Calculated properties

Q: What does r²SCAN give for VCu6Zn5 (space group Cmmm, No. 65)?
A: The mean Bader basin volume (V) is 10.9 Å³, the mean Bader basin volume (Cu) is 13.1 Å³ and the mean Bader basin volume (Zn) is 12.4 Å³.

Task: estimate the r²SCAN+rVV10 result for Y8Si3AsTe4 (space group R-3m).
Answer: width of hyperbolic range 0.00 eV and mean interband ε2 from 800 to 2500 nm 5.4

Task: estimate the HSE06 result for niobium(V) oxynitride (space group Fdd2, No. 43).
Answer: computed least direct gap 2.20 eV and computed band gap with spin-orbit coupling 2.16 eV
Experiment gives NbON (P21/c) a band gap of 2.1 eV (film) and an optical gap of 2.1 eV (at an unstated temperature, on a film).

Task: estimate the r²SCAN result for HfFeCo2B (space group P4/mmm).
Answer: states at Fermi level with spin-orbit coupling 0.44 per eV per atom and cohesive energy with spin-orbit coupling 5.45 eV/atom

Q: What does r²SCAN give for Ni3InSnSe2 (space group R-3m, No. 166)?
A: The interband ε2 (3 eV) is 14 and the interband ε2 (5 eV) is 11.

Task: estimate the r²SCAN result for RbLiF2 (space group C2/c).
Answer: elastic constant (C44) 13.4 GPa, elastic constant (C55) 18.7 GPa, elastic constant (C66) 9.8 GPa, elastic constant (C15) -5.5 GPa, elastic constant (C25) 2.5 GPa and elastic constant (C35) -2.7 GPa

Q: What does r²SCAN+rVV10 give for C16H28CuN4O14 (space group P-1, No. 2)?
A: The mean Bader charge (N) is -1.26 e, the mean Bader charge (H) is 0.42 e, the mean Bader charge (Cu) is 1.24 e, the mean Bader charge (C) is 0.61 e and the mean Bader charge (O) is -1.27 e.

Q: What does r²SCAN give for CsRbHfO3 (space group Cmcm, No. 63)?
A: The electron effective mass is 0.44 m_e.